PBE+D3(BJ) predicts that AuI (No. 138) (biaxial ε_∥ = +3%, (001) plane) has a lattice parameter along the a axis of 4.398 Å, a lattice constant c of 13.34 Å, a density of 8.337 g/cc, a mean nearest-neighbour (NN) spacing of 2.621 Å, a shortest Au–X distance (X in the first shell) of 2.621 Å and a maximum first-shell bond length around gold of 2.621 Å. In the lab, unstrained AuI (AuI type, tetragonal, P42/ncm) shows a = 4.35 Å. In the lab, unstrained AuI (P42/ncm) shows a density of 8.25 g/cm³ (293 K, pycnometry).
GGA-PBEsol gives ordered Mg0.25Zn0.75O (No. 8) a lattice parameter along the a axis of 11.80 Å, a lattice parameter b of 3.255 Å, a lattice constant c of 5.609 Å, a density of 4.980 g/cc, a mean nearest-neighbour (NN) spacing of 1.969 Å and an angle β between the conventional lattice vectors a and c of 118.4 deg.
GGA-PBEsol gives Li3PO4 (No. 62) a lattice parameter along the a axis of 10.48 Å, a lattice parameter b of 6.104 Å, a lattice constant c of 4.918 Å, a density of 2.445 g/cc, a mean nearest-neighbour (NN) spacing of 1.691 Å and a shortest O–X distance (X in the first shell) of 1.549 Å. When it is measured, a = 10.461, b = 6.111, c = 4.921 Å (diffraction, on the paper's own axes) and the density is 2.45 g/cm³ (orthorhombic (S1_2)).
GGA-PBEsol gives ordered InAs0.5Sb0.5 (No. 115) (biaxial ε_∥ = +3%, (001) plane) a lattice parameter along the a axis of 4.599 Å, a lattice constant c of 6.077 Å, a density of 5.507 g/cc, a mean nearest-neighbour (NN) spacing of 2.729 Å, a shortest Sb–X distance (X in the first shell) of 2.815 Å and a maximum first-shell bond length around antimony of 2.815 Å.